Within HSEsol, MgPb3O4 in I4mm (+2.25% biaxial strain in the (001) plane, other dimensions held) is found to have a computed smallest direct gap of 3.122 eV.
Within GW (G0W0 from PBEsol), TiGeO4 in Cmmm, no. 65 (P = 7.5 GPa) is found to have a computed smallest direct gap of 3.068 eV.
Experimentally, PbSe0.5Te0.5 (alloy, Fm-3m) has a band gap of 0.3 eV (300 K, optical gap). Pb2SeTe in R-3m was studied in LAK, where its computed smallest direct gap equals 1.051 eV.
Tl3ClBr2 in P-6m2 (-2.4% biaxial strain in the (0001) plane) was studied in WC, where its computed smallest direct gap equals 2.061 eV.
SnCSi2O8 in C2, no. 5 (under biaxial strain of +3% in the (010) plane) was studied in HSE06@PBE, where its computed smallest direct gap equals 4.707 eV.
Within HSE06@PBE, Zr2GeSiO8 in R3m is found to have a computed smallest direct gap of 6.248 eV.
When CdZn3Se4 (alloy, F-43m) is measured, the band gap is 2.46 eV (film, 15 K, photoluminescence). Within DFT-HSE06, CdZn3Se4 in P3m1, no. 156 is found to have a computed smallest direct gap of 2.022 eV.
ScInO3 in Cm, no. 8 was studied in r2SCAN+rVV10, where its computed smallest direct gap equals 2.876 eV.
Within HSEsol, PbMg2SSe2 in P-3m1, no. 164 (lattice fixed to that of PbCd2SSe2) is found to have a computed smallest direct gap of 1.864 eV.
As measured, In2O3 (cubic, Ia-3) has a band gap of 2.8 eV (direct). In2O3 in Pbcn was studied in DFT-r2SCAN, where its computed smallest direct gap equals 1.561 eV.
Within RPBE, a two-dimensional (2D) nanosheet of MoS2 (molybdenum disulfide) is found to have a computed smallest direct gap of 1.609 eV.
In experiments on AlGa3N4 (alloy, P63mc), the band gap is 3.95 eV (film, 106 nm, 300 K, spectroscopic ellipsometry). AlGa3N4 in P3m1 (-1.5% uniaxial strain along [11-20]) was studied in HSE06@PBE, where its computed smallest direct gap equals 3.620 eV.
Within TASK, ScGaO3 in R3c, no. 161 is found to have a computed smallest direct gap of 5.162 eV.
Measurements on TiO2 (I41/amd) find a smallest direct gap of 3.98 eV (anatase, experiment quoted from earlier work). anatase (titanium dioxide) (relaxed from anatase) was studied in DFT-HSE06, where its computed smallest direct gap equals 3.992 eV.
BiInS2Te in Imm2 (at 4 GPa) was studied in PBE+D3(BJ), where its computed smallest direct gap equals 0.533 eV.
YInAl2N4 in C2/m, no. 12 was studied in DFT (LDA), where its computed smallest direct gap equals 1.970 eV.
Within HSE03, Na4SSe in Amm2, no. 38 is found to have a computed smallest direct gap of 2.090 eV.
MgScSe2I in I-4m2, no. 119 (P = 6 GPa) was studied in HSE03, where its computed smallest direct gap equals 2.485 eV.
In the lab, unstrained GeO2 (rutile, P42/mnm) shows a band gap of 4.68 eV (10 K, optical absorption). tetragonal germanium dioxide (strained +3.38% in shear between [110] and [001]) was studied in DFT-PBEsol, where its computed smallest direct gap equals 1.558 eV.
Experiment gives CaCl2 (Pnnm) a band gap of 10.5 eV (single crystal, XPS and quantum yield). CaCl2 (calcium chloride) in Fm-3m, no. 225 was studied in PBE0@PBE, where its computed smallest direct gap equals 7.175 eV.
LiAgTa2O6 in R3 (-1.5% biaxial strain in the (0001) plane) was studied in HSE06@PBE, where its computed smallest direct gap equals 4.115 eV.
When unstrained Sb2S3 (Pnma) is measured, the smallest direct gap is 1.72 eV (single crystal, optical absorption). Within DFT-HSE06, Sb2S3 (antimony trisulfide) in R-3m, no. 166 (under biaxial strain of +1.2% in the (0001) plane) is found to have a computed smallest direct gap of 0.526 eV.
Within DFT-HSE06, HfSnO4 in P-4m2, no. 115 is found to have a computed smallest direct gap of 3.656 eV.
In2Ga6Te3Se5 in P3m1, no. 156 (strained +2.4% in shear between [1-100] and [0001]) was studied in HSE06@PBE, where its computed smallest direct gap equals 1.054 eV.
Within DFT-PBEsol, NaLaHf2O6 in Amm2, no. 38 is found to have a computed smallest direct gap of 3.877 eV.
Within SCAN, In2GaP2As in Imm2, no. 44 is found to have a computed smallest direct gap of 1.068 eV.
Pb2MoO5 in C2/m was studied in rVV10, where its computed smallest direct gap equals 2.889 eV.
Within HSE06@PBE, MgZnSe2 in P3m1, no. 156 is found to have a computed smallest direct gap of 2.486 eV.
Al4AsSb3 in I-42m was studied in SCAN, where its computed smallest direct gap equals 1.296 eV.
SnCdO2 in Cmc21, no. 36 was studied in PBEsol0, where its computed smallest direct gap equals 2.795 eV.
MgCd2S3 in P3m1, no. 156 was studied in DFT (LDA), where its computed smallest direct gap equals 1.363 eV.
SnGeSi12 in R3m, no. 160 (+1.5% (0001) biaxial strain, out-of-plane dimension fixed) was studied in GFN1-xTB (tight binding), where its computed smallest direct gap equals 0.642 eV.